A15 V3Sn [Pm-3n]; GGA-PBEsol; volume per atom: 14.7 Å^3/atom [measured: volume 14.99 Å³/atom (diffraction)]
RbCdCl2Br [P4/mmm], -1% uniaxial strain along [001]; EV93; direction-averaged hole mass m_h (harmonic mean): 0.607 m₀
Rb2HgSnSe4 [I-42m], on the lattice of K2HgSnSe4; r²SCAN; CBM effective mass: 0.38 m₀
CaGaAsO [P6_3mc]; HISS; elastic Debye temperature θ_D: 379.9 K
Au7Ag2 [P-31m]; GGA-PBEsol; lowest Γ-point phonon frequency excluding acoustic modes (imaginary reported as negative): 46.64 cm⁻¹
Fe4CoNi3B4 [Amm2]; SOGGA; net magnetization: 0.77 Bohr magnetons per atom
C18H10Cl2O2Se2 [P21/c]; r²SCAN+D3(BJ); formation energy: -0.13 eV atom⁻¹
Al4InP2Sb3 [Imm2], -0.75% axial strain in the [001] direction; vdW-DF2; CBM effective mass: 0.06 m₀
MgPd5Al4 [P4/mmm]; PET-OMAD-S (machine-learned potential); lowest Γ-point phonon frequency excluding acoustic modes (imaginary reported as negative): 59.16 cm⁻¹
PbMgSSe [R3m], R3m ordered phase, 50% dissimilar pairs; r²SCAN; total-energy difference E − E(ordered R-3m): -5.442 meV atom⁻¹
AgLuS2 [R-3m]; PET-OMat-S (machine-learned potential); C11: 127.5 GPa; C12: 53.23 GPa; C13: 47.47 GPa; C33: 81.90 GPa; C44: -1.62 GPa
Ba2Au6Tl5In [Pm]; HISS; DOS within ~0.4 eV of E_F: 0.331 states/eV per atom